Calculated properties

r²SCAN run on Er2Ni2Al intermetallic (Immm, orthorhombic) (remark: 4f levels left out) finished: calculated energy gap = 0.00 eV
r²SCAN run on B2 RhGa (Pm-3m) finished: calculated energy gap = 0.00 eV
r²SCAN run on Zr2MoPd intermetallic (P4/mmm, tetragonal) finished: calculated energy gap = 0.00 eV
r²SCAN run on ScTi3N4 (scandium titanium nitride) (Cmmm, orthorhombic) finished: calculated energy gap = 0.00 eV
r²SCAN run on rock-salt LaO (Fm-3m) finished: calculated energy gap = 0.00 eV [expt.: band gap 0 eV (NaCl type, metallic, no gap)]
HSE run on orthorhombic CaTiO3 finished: calculated energy gap = 3.92 eV [expt.: band gap 3.5 eV (powder)]
r²SCAN run on ZrCu2Zn intermetallic (Fm-3m, cubic) finished: calculated energy gap = 0.00 eV
DD-r2SCANH with spin-orbit coupling run on Ca3AsI3 (I4132) finished: calculated energy gap = 3.38 eV
an optimally tuned hybrid with spin-orbit coupling run on BaZrN2 (barium zirconium nitride) (P4/nmm, tetragonal) finished: calculated energy gap = 1.96 eV [expt.: band gap 1.97 eV (polycrystal, optical absorption edge)]
r²SCAN run on Sr2YO3 (strontium yttrium oxide) (Immm, orthorhombic) finished: calculated energy gap = 0.00 eV
an optimally tuned hybrid with spin-orbit coupling run on CsAlO2 (Fd-3m) finished: calculated energy gap = 7.58 eV
HSE run on MgZn2Te3 (Cc) finished: calculated energy gap = 2.52 eV
an optimally tuned hybrid with spin-orbit coupling run on Zn2GeS4 (I-4, tetragonal) finished: calculated energy gap = 3.55 eV
G0W0 with spin-orbit coupling run on Ba3Ta2O8 (barium tantalum oxide) (R-3m, rhombohedral) finished: calculated energy gap = 6.72 eV
GW (G₀W₀@r2SCAN) run on Aurivillius-phase CaBi2Ta2O9 (Cmc21, orthorhombic), start: r²SCAN finished: calculated energy gap = 4.71 eV
DD-r2SCANH with spin-orbit coupling run on BaCa2O3 (barium calcium oxide) (P-3m1, trigonal) finished: calculated energy gap = 4.97 eV